Computed values

r²SCAN run on rhombohedral MnIr2Ga4 (space group R-3m) finished: formation energy from the elements = -0.5 eV/atom
r²SCAN run on monoclinic Li2RuVO6 (space group Pc) finished: elastic shear modulus = 84 GPa, Young modulus = 207 GPa
r²SCAN run on VNiC (space group Pma2) finished: formation energy from the elements = -0.3 eV/atom
GGA-PBEsol run on monoclinic VCrCo2Si2(11-2) surface (space group P21/m) finished: surface energy γ = 2.7 J/m²
r2SCAN+U+rVV10 run on Bi2FePdO6 (space group P-1) finished: ρ = 8.05 g/cm³, E_hull (compound itself excluded from the hull) = 87 meV atom⁻¹
r²SCAN run on FeCoPt2 (space group P4/mmm) finished: magnetic moment per atom = 1.5 μB/atom
r²SCAN run on orthorhombic CaCdSe2 (space group Pnma) finished: ρ = 5.22 g/cm³, E_hull (compound itself excluded from the hull) = 86 meV atom⁻¹, cohesive energy Ec = 3.51 eV/atom
r2SCAN+U run on monoclinic NiWSiO6 (space group P2) finished: highest magnetic moment on any atom = 1.71 Bohr magnetons, Js = 0.00 T, ferromagnetic stabilization energy relative to the lowest competing magnetic order = -6.4 meV per magnetic atom
HSE run on defect stannite zinc gallium selenide finished: calculated Eg (direct) = 2.13 eV [expt.: band gap 2.32 eV (defective stannite, single crystal, 298 K, optical absorption)]
r²SCAN run on La5Th8PuAm (space group P3m1) finished: volume per atom = 33 A^3/atom
r2SCAN+U run on CuB2O4 (space group Pc) finished: magnetic moment per atom = 0.0 μB/atom
r2SCAN+rVV10 run on monoclinic NiHfSe4 (space group P2/m) finished: formation energy from the elements = -0.8 eV/atom
r2SCAN+rVV10 run on monoclinic AuCrSnTe5 (space group Pm) finished: highest magnetic moment on any atom = 3.23 Bohr magnetons, Js = 0.00 T, spin polarization ratio at the Fermi energy (absolute value) = 3 %, ferromagnetic stabilization energy relative to the lowest competing magnetic order = -30 meV per magnetic atom
revTPSS run on tetragonal TaMn3Co4 (space group I4/mmm) finished: ρ = 10.59 g/cm³, D(EF) = 0.74 per eV per atom
r²SCAN run on monoclinic Sc2WCoOs4B2 (space group P2/m) finished: elastic shear modulus = 140 GPa, Young modulus = 357 GPa
r2SCAN+U run on Mn13O16(PO4)2 (space group F222) finished: magnetic moment per atom = 1.4 μB/atom
r²SCAN run on triclinic Sr4O2(SO4)S (space group P1) finished: volume per atom = 18 A^3/atom
r2SCAN+rVV10 run on triclinic Cu2PF (space group P-1) finished: ρ = 5.58 g/cm³, E_hull (compound itself excluded from the hull) = 98 meV atom⁻¹, cohesive energy Ec = 3.99 eV/atom, D(EF) = 0.25 per eV per atom
r2SCAN+rVV10 run on rhombohedral NbPSe (space group R-3m) (remark: the magnetic order is undecided) finished: highest magnetic moment on any atom = 0.42 Bohr magnetons, Js = 0.15 T, spin polarization ratio at the Fermi energy (absolute value) = 28 %, ferromagnetic stabilization energy relative to the lowest competing magnetic order = 0.8 meV per magnetic atom
r²SCAN run on rhombohedral Y2Ge (space group R-3) finished: formation energy from the elements = -0.8 eV/atom
r²SCAN run on cubic Pa3C4(110) surface (space group I-43d) finished: surface energy γ = 0.9 J/m²
r²SCAN run on cubic manganese(VI) oxide (space group Pm-3m) finished: magnetic moment per atom = 0.0 μB/atom
r2SCAN+rVV10 run on monoclinic Mn2InTiTe5 (space group Pm) finished: highest magnetic moment on any atom = 4.37 Bohr magnetons, Js = 0.00 T, spin polarization ratio at the Fermi energy (absolute value) = 0.00 %, ferromagnetic stabilization energy relative to the lowest competing magnetic order = -19 meV per magnetic atom
r²SCAN run on hexagonal Co3Ge (space group P63/mmc) finished: ρ = 9.19 g/cm³, cohesive energy Ec = 4.43 eV/atom, D(EF) = 0.82 per eV per atom
r²SCAN run on hexagonal InAlSn (space group P63/mmc) finished: magnetic moment per atom = 0.0 μB/atom
r2SCAN+U+rVV10 run on monoclinic MnRhO2(SeO3) (space group P21/c) finished: formation energy from the elements = -1.3 eV/atom
r²SCAN run on tetragonal Mg2Co2H (space group P4/mmm) finished: ρ = 4.60 g/cm³, E_hull (compound itself excluded from the hull) = 180 meV atom⁻¹, cohesive energy Ec = 2.96 eV/atom, D(EF) = 0.18 per eV per atom
r²SCAN run on orthorhombic Ca4Ga5As (space group Amm2) finished: magnetic moment per atom = 0.0 μB/atom
r²SCAN run on monoclinic MgAl2GeN4 (space group Pc) finished: ρ = 3.89 g/cm³, cohesive energy Ec = 5.16 eV/atom
r2SCAN+rVV10 run on monoclinic H2Si3CO5 (space group Cm) finished: formation energy from the elements = -2.1 eV/atom
r²SCAN run on SrBr2 (space group P42/mnm), (100) surface (remark: perhaps lowered by a distortion) finished: surface energy γ = 0.2 J/m²
r²SCAN run on orthorhombic Cu2Be2GeO5 (space group Cmc21) finished: calculated bandgap = 0.4 eV